Crystal	Symmetry	Case	Functional	Remark	Result	observed
Y4Co4InGa	P4/m	-	DFT (r2SCAN)	doubtful: it relaxed to a cell whose proportions differ from the given one's by over 8%	formation enthalpy -0.26 eV per atom	-
BaMoO4	P21/m	-	DFT-PBEsol	-	transverse elastic wave velocity in the polycrystal 1.767 km/s; Debye temperature (elastic) 229.8 K	BaMoO4 (I41/a): Debye temperature 295 K (calorimetric, relaxation calorimetry at very low temperatures)
Ag2AlGaS4	I-4	-	DFT (LDA)	-	calculated bandgap energy 1.30 eV	-
BaSrPtZn	R3m	-	DFT (r2SCAN)	-	volume per atom 35.4 Å³/atom	-
In3P2Sb	Cm	-	hybrid DFT (HSE06)	-	calculated E_LUMO − E_HOMO 0.141 eV	-
Mg2Zn6S7Se	P3m1	Te_S defect (site 4 of 7), 1/21 substitution	DFT-PBEsol	-	ΔE_sub 1.11 eV	-
Ag2GeS2Se	Cmc21	-	hybrid DFT (HSE06)	-	calculated bandgap energy 1.58 eV	-
ordered Cs0.4Li0.6Br	C2/m	-	hybrid DFT (HSE06)	-	calculated maximum gap around the Fermi energy 5.552 eV; calculated E_LUMO − E_HOMO 5.552 eV	-
Ca2FeSbO6	P21/c	neutral Ca vacancy, 40-atom cell, from the pure elements	hybrid DFT (HSE06)	not the ground state	formation energy E_f 10.04 eV	-
AgNCO	P21/m	Te substituting for Ag, 1 in 8	TASK	-	net spin magnetic moment per cell 0.999 μ_B; maximum site-projected spin moment 0.462 μ_B	-
MnFe2PtNi12	I4/mmm	neutral Pt-on-Fe antisite, 32-atom cell	hybrid DFT (HSE06)	-	net spin magnetic moment per cell 38.63 μ_B; maximum site-projected spin moment 3.976 μ_B	-
La2RuCo3 (10-10)	P63/mmc	8.9 Å thin film	hybrid DFT (HSE06)	-	net spin moment 0.87 μB per atom	-
ordered Ga0.5Al0.5N	-	film, in (010) orientation,, around 8 angstroms thick, outermost gallium swapped out for indium	HSEsol	-	calculated bandgap energy 2.41 eV	-
Zn2GaNO2	Cmc21	-	SevenNet-0 (machine-learned potential)	-	bulk modulus B_0 139 GPa	-
Ga3AlN2As2	Pm	neutral N vacancy (next to 2 Al and 2 Ga), 32-atom cell, from the pure elements	r2SCAN+D3(BJ)-ATM	doubtful: it includes the strain energy of another functional's geometry	formation energy E_f 1.18 eV	-
Ga3AlB4N8	Cm	neutral N vacancy (site 5 of 6), 32-atom cell, from the pure elements	r2SCAN+rVV10	-	formation energy E_f 2.66 eV	-
CuCd2InS4	I-42m	(100) surface, 11.3 Å film	DFT-PBEsol	-	ionization energy 4.95 eV	-
PuSb (plutonium monoantimonide)	Fm-3m	(001) surface plane, 6.2 Å thin film	HSEsol	-	work function φ 4.44 eV	-
Ta2AgAl3	P63/mmc	(10-10) surface, 13.4 Å film	SOGGA	-	density of states N(E) averaged over approximately E_F ± 0.2 eV 0.380 states/eV per atom	-
Hf6VZn5	Cmmm	-	DFT-PBEsol	-	formation enthalpy -0.16 eV per atom	-
CdInSbSe (11-20)	R3m	6.7 Å thin film	TASK	-	electron affinity (EA) 3.40 eV	-
K2HgTe2	C2/m	-	HISS	-	calculated bandgap energy 2.69 eV	-
ordered Hf0.25Zr0.75	Pmm2	neutral Zr_i defect, 32-atom simulation cell	r2SCAN+SOC	-	density of states N(E) averaged over approximately E_F ± 0.4 eV 1.020 states/eV per atom	-
CuBC4N4 (copper(I) tetracyanoborate)	P-43m	Cl_Cu defect, 1/4 substitution	MACE-MPA-0 (machine-learned potential)	-	ΔE_sub 2.84 eV	-
ZrVMn4	F-43m	neutral Va_Zr defect, 24-atom simulation cell	DFT (r2SCAN)	doubtful	density of states N(E) averaged over approximately E_F ± 0.4 eV 0.891 states/eV per atom; spin polarization ratio near the Fermi energy 19.69 %; net spin magnetic moment per cell 15.5 μ_B; maximum site-projected spin moment 1.968 μ_B	-
MgPbSe2	R3m	Al substituting for Mg, 1 in 7	hybrid DFT (HSE06)	doubtful: it includes the strain energy of another functional's geometry	ΔE_sub 1.45 eV	-
Fe6AlGe	P4/mmm	Si_Ge defect, 1/4 substitution	DFT (r2SCAN)	-	lattice parameter a 3.638 Å; lattice constant c 7.292 Å; average nearest-neighbor distance at the 12-coordinate dopant site 2.551 Å; ΔV/V (per-atom volumes) -0.729 %	-
In4Ga2AlAs7	R3m	-	DFT (r2SCAN)	-	lattice parameter a 4.187 Å; lattice constant c 71.98 Å	-
Mo3Cr4 (110)	I4/mmm	6.3 Å thin film	HISS	doubtful: it includes the strain energy of another functional's geometry	surface energy 3.63 J m⁻²	-
Ca2Au3Sn2	C2/m	neutral v_Sn defect (13-fold site), 42-atom simulation cell	hybrid DFT (HSE06)	-	density of states N(E) averaged over approximately E_F ± 0.4 eV 0.259 states/eV per atom	-
Zr2S3	P-31c	-	GFN1-xTB (tight binding)	-	density of states N(E) averaged over approximately E_F ± 0.4 eV 2.113 states/eV per atom	-
Co3Ga4 (0001)	R-3m	6.4 Å thin film	DFT (r2SCAN)	-	average distance from each atom to its closest neighbor 2.404 Å; height difference between the highest and lowest nuclei in the film 4.889 Å; separation of the closest pair of atoms 2.374 Å	-